Computed values

Calculations on sodium platinum oxide (Na₂PtO₃) (Fddd) ((001) plane strained biaxially by -3%) with DFT-PBE (remark: doubtful) yield an electron effective mass of 1.75 m0.
Calculations on scandium indium nitride (ScInN₂) (P4̄m2) with DFT-PBEsol yield an elastic constant C13 of 122.8 GPa, an elastic constant C33 of 167.0 GPa, an elastic constant C44 of 60.95 GPa, a Poisson's ratio (Hill) of 0.358, a polycrystalline longitudinal sound velocity of 6.176 km/s and an isotropic aggregate VS of 2.902 km/s.
Calculations on Ga₃Al₃N₄As₂ (Cm) with PET-OMat-S (machine-learned potential) yield a bulk modulus B0 of 115 GPa.
With WC, we obtain for Ti4C3N (R-3m) (-0.75% biaxial strain in the (0001) plane) a theoretical VBM–CBM gap of 0.0 eV.
With optB88-vdW, we obtain for Mo2STe3 (Imm2) (+0.5% biaxial strain in the (010) plane) a cell volume per atom of 26 Å^3/atom.
Calculations on CsAgF₃ perovskite (uniaxial strain ∥ [110]: +0.75%) with DFT-PBE yield a mean transverse strain ε_trans of -0.390 %.
With DFT-PBE, we obtain for strontium titanium niobium oxide (Sr₂TiNbO₆) (P4/mmm) a cell volume per atom of 13 Å^3/atom.
Calculations on Ba2PSbO6 (Fm-3m) with MACE-MPA-0 (machine-learned potential) (remark: without LO-TO splitting) yield a maximum zone-center phonon frequency (no LO-TO splitting) of 648 cm⁻¹.
Calculations on molybdenum nitride (MoN) (P6₃/mmc) ((0001) plane strained biaxially by -1.6%) with optB88-vdW yield a D(E) averaged from about 0.2 eV below to about 0.2 eV above EF of 0.372 states/eV per atom.
Calculations on antiperovskite Co₃SnC ((001) in-plane biaxial strain of +2.4%, no out-of-plane cell relaxation) with PET-OMat-S (machine-learned potential) yield an E_strained − E_unstrained of 17.30 meV per atom and an avg. in-plane stress (+ = tension) of 9.529 GPa.
Calculations on a sheet of SbInSeTe2 (on the lattice of SbBiSeTe2) with HSEsol (remark: doubtful) yield an E_vac − E_VBM of 5.5 eV.
With DFT-PBE, we obtain for B2 ScRu (Pm-3m) a lattice parameter a of 3.211 angstrom, a crystal density of 7.327 g/cc and an average nearest-neighbor distance of 2.780 angstrom. As measured, it has a = 3.203 Å (diffraction) and a density of 7.4 g/cm³ (B2).